ZrNCl (space group R-3m), -3% biaxial strain in the (0001) plane | rev-vdW-DF2 | conduction-band effective mass: 0.78 m0
hcp gold, initially HCP | r²SCAN (remark: doubtful: it includes the strain energy of another functional's geometry) | structural energy difference ΔE relative to the fcc phase: 2.69 meV per atom
CuSn3O4 (space group No. 99) | optB88-vdW | density of states within about 0.2 eV of the Fermi energy: 0.212 states/eV per atom
zinc blende cadmium telluride | GGA-PBEsol | computed energy gap: 0.64 eV; vs experiment: band gap = 1.56 eV (bulk)
SnSi7 (space group Amm2) | GGA-PBEsol | V/N: 21.6 Å3/atom
In2Ga3N5 (space group R3m) | SCAN | computed energy gap: 0.45 eV; vs experiment: In2Ga3N5 (alloy, P63mc): band gap = 2.05 eV (film, optical transmission)
NbMoN2 (space group No. 187) | GGA-PBE | density of states within about 0.2 eV of the Fermi energy: 0.441 states/eV per atom | average vF: 4.902 10⁵ m/s | isotropic shear modulus μ (Hill approximation): 187.9 GPa | Young's modulus (Voigt–Reuss–Hill average): 474.1 GPa | stiffness matrix element C11: 582.2 GPa | stiffness matrix element C12: 171.4 GPa
AlGeSiO6 (space group No. 3), (001) plane strained biaxially by -1.6% | DFT-LDA | cell parameter a: 5.117 Å | cell length b: 5.826 Å | c-axis length: 5.314 Å | volumetric mass density: 2.639 g cm⁻³ | average nearest-neighbour interatomic distance: 1.660 Å | minimum first-shell distance around Ge: 1.722 Å
ordered Sn0.5Si0.5C (space group No. 156) | PET-MAD-S 1.6 (machine-learned potential) | E_form: 0.37 eV per atom
Mg3ZnO4 (space group R-3m) | PBE0 | computed direct band gap: 6.215 eV
Mg3GaN (space group No. 221) | r²SCAN | density of states within about 0.2 eV of the Fermi energy: 0.275 states/eV per atom | isotropic shear modulus μ (Hill approximation): 60.56 GPa | Young's modulus (Voigt–Reuss–Hill average): 146.4 GPa | stiffness matrix element C11: 147.4 GPa | stiffness matrix element C12: 52.07 GPa | stiffness matrix element C44: 71.09 GPa
GaAlNAs (space group No. 156), with the lattice vectors of GaAlNP | GGA-PBEsol | density of states within about 0.2 eV of the Fermi energy: 0.136 states/eV per atom
carbon (space group No. 148) | PET-OMat-S (machine-learned potential) | stiffness matrix element C44: 451.6 GPa | Voigt-Reuss-Hill Poisson ratio ν_VRH: 0.037 | Vickers hardness (empirical model): 71.21 GPa | aggregate compressional wave velocity VP: 16.70 km s⁻¹ | polycrystalline transverse sound velocity: 11.58 km s⁻¹ | elastic Debye temperature θD: 2102 K; vs experiment: C (diamond, Fd-3m): Poisson's ratio = 0.07 (CVD), Knoop hardness = 7000 kgf/mm² (298 K), longitudinal speed of sound = 17.5 km/s, transverse speed of sound = 12300 m/s, Debye temperature = 1860 K
LuTiNbAl (space group No. 25) | LAK | density of states within about 0.2 eV of the Fermi energy: 0.881 states/eV per atom | average vF: 2.721 10⁵ m/s
SnIn (space group No. 227) | r²SCAN (remark: doubtful: it includes the strain energy of another functional's geometry) | E_form: 0.12 eV per atom
Hf3ZrC3P (space group No. 47) | MACE-MPA-0 (machine-learned potential) | lowest ω_opt(Γ) (< 0 if imaginary): 72.60 cm^-1
BaSnO2S (space group No. 123) | MACE-MPA-0 (machine-learned potential) | E_form: -1.71 eV per atom
VS2 (space group P-3m1), +1.2% biaxial strain in the (0001) plane | PBE+D3(BJ) | electronic density of states at the Fermi level N(EF): 0.761 states/eV per atom | average vF: 3.229 10⁵ m/s | E(ε) − E(0): 3.023 meV per atom | ⟨σ∥⟩ (tension positive): 2.504 GPa
HfTiO4 (space group I-4m2), +1% biaxial strain in the (110) plane | DFT-LDA (remark: doubtful) | harmonic mean of the directional hole effective masses: 2.540 m0
Hf2TiO6 (space group No. 71), under 8 GPa pressure | r2SCAN0 | computed direct band gap: 4.409 eV
MoZrTaSe6, two-dimensional crystal | GGA-PBEsol | density of states within about 0.2 eV of the Fermi energy: 0.566 states/eV per atom | maximum local spin moment: 0.000 Bohr magnetons
HfSnSe2Te2, two-dimensional crystal, biaxial in-plane strain ε = -3% | GGA-PBE (remark: doubtful) | E(ε) − E(0): 17.82 meV per atom
VHfCN (space group No. 123), with the lattice vectors of TiHfCN | RPBE (remark: doubtful) | net spin moment: 0.34 μB/atom
RuIr2Si6 (space group No. 164) | MACE-MPA-0 (machine-learned potential) (remark: without LO-TO splitting) | highest phonon wavenumber at q = 0 (without LO–TO splitting): 326 cm^-1
L11 PtCo (space group No. 166) | WC | density of states within about 0.2 eV of the Fermi energy: 1.101 states/eV per atom | average vF: 3.799 10⁵ m/s | DOS spin polarization near EF: -65.82 % | maximum local spin moment: 1.925 Bohr magnetons; vs experiment: PtCo (CuAuI type, P4/mmm): ordered moment = 1.6 μB (for Co, atomically ordered)
ordered HfS1.2Se0.8 (space group No. 156), (0001) plane strained biaxially by +1% | SevenNet-0+D3(BJ) (machine-learned potential) | E(ε) − E(0): 1.960 meV per atom | ⟨σ∥⟩ (tension positive): 1.394 GPa
Mg2SnSiN4 (space group No. 5), (001) plane strained biaxially by +2.4% | r²SCAN | cell parameter a: 10.31 Å | cell length b: 4.815 Å | c-axis length: 9.085 Å | volumetric mass density: 4.180 g cm⁻³ | average nearest-neighbour interatomic distance: 1.906 Å | minimum first-shell distance around Mg: 2.082 Å
ZrTiSe4 (space group I-4m2) | DFT-LDA | density of states within about 0.2 eV of the Fermi energy: 0.293 states/eV per atom
molybdenum trioxide, two-dimensional crystal, biaxial in-plane strain ε = +1.5% | GGA-PBEsol (remark: doubtful) | longest center-to-vertex distance in the Mo coordination polyhedron: 2.175 Å
GeSn4C (space group Imm2) | GGA-PBE | density of states within about 0.2 eV of the Fermi energy: 0.276 states/eV per atom
SnTiSSe3 (space group No. 156) | PET-MAD-S 1.6+D3(BJ) (machine-learned potential) | isotropic shear modulus μ (Hill approximation): 23.42 GPa | Young's modulus (Voigt–Reuss–Hill average): 58.58 GPa | stiffness matrix element C11: 115.8 GPa | stiffness matrix element C12: 31.56 GPa | stiffness matrix element C13: 12.29 GPa | stiffness matrix element C33: 47.93 GPa
Pd2ZnBi (space group No. 225) | SCAN | density of states within about 0.2 eV of the Fermi energy: 0.285 states/eV per atom | average vF: 8.157 10⁵ m/s